crystal & symmetry & case & experimental value & method & remark & result \\
\hline
monoclinic ZrCl$_{4}$ & P2/c & - & volume 27.82 Å³/atom (diffraction) & PBE+D3(BJ) & - & average volume per atom 27.6 Å3/atom \\
tetragonal ZrSeF$_{2}$ & P4/mmm & Sb-for-Zr substitution (Sb$_{Zr}$), on 1 of 8 sublattice sites & - & PBE+U & doubtful & net spin magnetization integrated over the cell 0.046 μ_B; highest spin magnetic moment among all atomic sites 0.015 μ_B \\